Q: What does r2SCAN give for Pd₂AuZn₃ [P4/mmm]?
A: The ΔHf is -0.46 eV atom⁻¹.

Task: estimate the WC result for copper aluminum diselenide [P4₂/m].
Answer: calculated band-gap energy 2.18 eV
In the lab, CuAlSe2 (chalcopyrite, I-42d) shows a band gap of 2.7 eV (298 K).

Q: What does PET-MAD-S 1.6+D3(BJ) (machine-learned potential) give for LaAsS₂ [Cm]?
A: The GH is 12.83 GPa, the aggregate Young's modulus Y (VRH) is 33.65 GPa, the Voigt-Reuss-Hill Poisson ratio ν_VRH is 0.311, the longitudinal wave velocity of the polycrystalline aggregate is 3.487 km/s, the speed of sound (shear waves, polycrystal) is 1.827 km/s and the Debye temperature (elastic) is 195.8 K.

Q: What does HSE06 give for Re₄CoNiSn₆ [Immm]?
A: The ΔHf is 0.21 eV atom⁻¹.

Task: estimate the HSE06 result for Ca₆SnPbNF [F4̄3m].
Answer: ΔHf -1.30 eV atom⁻¹

Task: estimate the MACE-MPA-0+D3(BJ) (machine-learned potential) result for ordered AuAlS₁.₅Se₀.₅ [C2].
Answer: atomic volume 21.1 A^3/atom

Q: What does LDA give for VFe4AlSn2 [R-3m] (remark: doubtful: it includes the strain energy of another functional's geometry)?
A: The ΔHf is -0.20 eV atom⁻¹.

Q: What does PBEsol give for Ta₃Cu [P4/mmm]?
A: The calculated band-gap energy is 0.00 eV.

Q: What does r2SCAN give for ordered Ta₀.₅Nb₀.₅GeSi [C2/m]?
A: The near-Fermi-level density of states (DOS, window half-width ≈ 0.2 eV) is 0.273 states/eV per atom, the direction-averaged Drude plasma frequency is 5.502 eV and the product of resistivity and electron mean free path, averaged over directions is 13.67 10⁻¹⁶ Ω m².

Task: estimate the WC result for cubic boron arsenide [F4̄3m] (+2% uniaxial strain along [001]).
Answer: atomic volume 13.8 A^3/atom
Experiment gives unstrained BAs (F-43m) a volume of 13.63 Å³/atom (diffraction).

Task: estimate the r2SCAN result for HfIr₂Zn [P4/mmm].
Answer: room-temperature resistivity 10.4 micro-ohm cm

Q: What does HSE06 give for ordered Li₀.₅K₁.₅S [P4̄m2]?
A: The ΔHf is -1.06 eV atom⁻¹.